Simulation summary

Within rSCAN, AlAg$_{2}$Co$_{2}$As (P3m1) (uniaxially strained by +4.5% along [0001]) (remark: doubtful) is found to have a net magnetization of 0.37 μB per atom.
Within GFN1-xTB (tight binding), Ge$_{3}$Si (P-6m2) (uniaxially strained by +1.5% along [0001]) is found to have a V/N of 23.9 Å³ per atom.
Within DFT-PBEsol, HgCsAs$_{3}$O$_{6}$ (R3) is found to have a theoretical E$_{g}$ of 1.51 eV.
AlIn$_{3}$Sc$_{3}$N$_{7}$ (Cm) ((001) in-plane biaxial strain of +3%, no out-of-plane cell relaxation) was studied in DFT-PBE, where its theoretical E$_{g}$ equals 1.13 eV.
Experimentally, unstrained ZnSe (F-43m) has a volume of 22.55 Å³/atom (diffraction). zinc-blende ZnSe (F-43m) (-2% biaxial strain in the (001) plane) was studied in RPBE, where its V/N equals 24.9 Å³ per atom.
germanium(IV) nitride (I-43d) was studied in HSE06@PBE, where its theoretical smallest direct gap equals 3.032 eV.
Within PET-OMat-S (machine-learned potential), NaSbHf$_{2}$O$_{6}$ (I-42m) is found to have a softest optical mode frequency at q = 0 (negative if unstable) of -178.7 cm^-1.
Within DFT-PBEsol, VTi$_{2}$ZrSi$_{4}$ (Pmm2) is found to have a V/N of 15.0 Å³ per atom.
Within DFT-r2SCAN, GeZr3O8 (Pmmm) is found to have a formation energy from the elements of -2.97 eV per atom.
Within DFT-PBEsol, TiSi3O8 (P3m1) (+1.5% biaxial strain in the (10-10) plane) is found to have a V/N of 19.0 Å³ per atom.
VLaLiO$_{4}$ (P4/nmm) (AFM, alternating (100) planes) was studied in DFT-HSE06, where its net magnetization equals 0.00 μB per atom.
Experimentally, GeO2 (rutile, P42/mnm) has a band gap of 4.68 eV. GeO2 (I41/amd) was studied in DFT (LDA), where its theoretical E$_{g}$ equals 2.73 eV.
Within r2SCAN+rVV10, W3MoTe8 (P-6m2) (+3% biaxial strain in the (0001) plane) is found to have a theoretical smallest direct gap of 0.742 eV.
Measurements on NbFeSb (F-43m) find a band gap of 0.51 eV (at an unstated temperature, from high-temperature transport measurements). Within GW (G0W0 from PBE), half-Heusler niobium iron antimonide is found to have a theoretical E$_{g}$ of 0.32 eV.
WTaN$_{2}$ (P-6m2) ((10-10)-plane biaxial strain: -2.25%) was studied in DFT-PBEsol, where its V/N equals 10.1 Å³ per atom.
Ga$_{3}$Al$_{3}$K$_{2}$ (R3m) was studied in DFT-PBEsol, where its V/N equals 21.7 Å³ per atom.
Within DFT-PBEsol, C14 Laves phase TiFe2 (P63/mmc) (+2% biaxial strain in the (11-20) plane) is found to have a net magnetization of 0.36 μB per atom.
A-type yttrium(III) oxide (P-3m1) was studied in PW91, where its softest optical mode frequency at q = 0 (negative if unstable) equals 136.5 cm^-1.
AlFeO$_{3}$ (R32) was studied in rigid-ion Morse (force field) (remark: not the ground state), where its bulk modulus K equals 253 GPa.
Within DFT-PBE, Ba2Ti2N3F3 (P-4m2) is found to have a mass per unit volume of 5.486 g cm⁻³, an average nearest-neighbor distance ⟨d$_{NN}$⟩ of 2.205 Å, a unit-cell parameter a of 4.077 Å, a unit cell dimension c of 8.549 Å and a mean distance d$_{avg}$ of the 6 nearest atoms from the Ti site of 2.087 Å.
Experiment gives unstrained CuNaSe (P4/nmm) a volume of 19.11 Å³/atom (diffraction). CuNaSe (P4/nmm) (uniaxially strained by -1% along [110]) was studied in DFT (LDA), where its V/N equals 17.7 Å³ per atom.
SnSi$_{4}$C$_{5}$ (P3m1) ((0001)-plane biaxial strain: -0.75%) was studied in vdW-DF-C09, where its hole conductivity effective mass (directional harmonic mean) equals 0.573 m0.
Al$_{2}$Co$_{15}$Pr$_{2}$ (R-3m) was studied in DFT-PBE, where its formation energy from the elements equals -0.11 eV per atom.
Within DFT-PBEsol, NiAu$_{2}$Fe (P4/mmm) (remark: not the ground state; doubtful: it includes the strain energy of another functional's geometry) is found to have a formation energy from the elements of 0.18 eV per atom.
Within SevenNet-l3i5 (machine-learned potential), Mg$_{11}$Co$_{2}$ (I-43m) is found to have a V/N of 19.5 Å³ per atom.
Within DFT-PBE, L12 Ga$_{3}$Lu (uniaxially strained by +3% along [111]) (remark: without LO-TO splitting) is found to have a maximum zone-center phonon frequency (no LO-TO splitting) of 175 cm^-1.
Within PET-OMat-S (machine-learned potential), MoNb$_{2}$Zr$_{2}$C$_{5}$ (R-3m) is found to have a V/N of 11.8 Å³ per atom.
Within SevenNet-0 (machine-learned potential), GaInN$_{2}$ (P-4m2) (remark: without LO-TO splitting) is found to have a maximum zone-center phonon frequency (no LO-TO splitting) of 589 cm^-1.
monoclinic hafnium dioxide ((001)-plane biaxial strain: +1.5%) was studied in DFT-PBE, where its CBM effective mass equals 1.34 m0.
Within DFT (LDA), SnSi$_{3}$Ge$_{4}$ (Pmm2) ((001)-plane biaxial strain: +2%) (remark: without LO-TO splitting) is found to have a maximum zone-center phonon frequency (no LO-TO splitting) of 390 cm^-1.
Within PBE+D3, Al$_{4}$P$_{3}$As (Cm) (remark: doubtful: it includes the strain energy of another functional's geometry) is found to have a formation energy from the elements of -0.60 eV per atom.
When unstrained MnPdSb (C1b, F-43m) is measured, the saturation moment per atom is 1.32 μB. MnPdSb (F-43m) (using the NiMnSb cell parameters) was studied in DFT-r2SCAN, where its net magnetization equals 1.35 μB per atom.